* Cu2MgSiSe3S (Cm), P on Se's site: the study of a defect (r²SCAN, against HSE06's band edges) defect's formation energy in mid-gap, under the growth that favours it 0.78 eV
* orthorhombic Sn2Nb2O7(010) surface (No. 36): HSE06, as a correction to r²SCAN (remark: the crystal distorts in a learned potential) electron affinity by HSE06 3.94 eV, ionisation energy by HSE06 at the most stable face 6.35 eV
* monoclinic Co4Ga13 (No. 12): DFT-r2SCAN bulk modulus 119 GPa
* orthorhombic calcium indium sulfide(100) surface (No. 62): r²SCAN+rVV10 ionization potential 5.30 eV
* alpha-cobalt(II) pyrophosphate: r²SCAN+U bulk modulus 131 GPa
* hexagonal antiperovskite Ba3SbN (P63/mmc), temperature: 300, doping: 20: scattering in proportion to the density of states in r²SCAN with spin-orbit coupling Seebeck coefficient with 10²⁰ electrons per cm³ at 300 K, with scattering in proportion to the density of states -60 μV/K, Seebeck coefficient with 10²⁰ holes per cm³ at 300 K, with scattering in proportion to the density of states 13 μV/K
* orthorhombic Tl2Cu2GeTe4 (No. 72): DFT-r2SCAN volume 29.2 Å³/atom
* Cu2ZnSiSe4 (Pc): the study of doping limits (r²SCAN+rVV10, against HSE06's band edges) n-type doping limit below the conduction-band bottom 1.25 eV, p-type doping limit above the valence-band top 0.18 eV
* rhombohedral Ti2FeCoSb2 (No. 160): DFT-r2SCAN volume 17.3 Å³/atom
* Li2O (Fm-3m): DFT-HSE06 calculated band gap 6.66 eV [observed: band gap = 8.0 eV]
* trigonal ZnHfCl6 (No. 163): r²SCAN+rVV10 bulk modulus 18 GPa
* cubic rhodium triantimonide (No. 204): DFT-r2SCAN bulk modulus 97 GPa [observed: bulk modulus = 95 GPa (skutterudite, powder, 298 K, Birch fit below 10 GPa, B0' fixed at 6, high-pressure XRD)]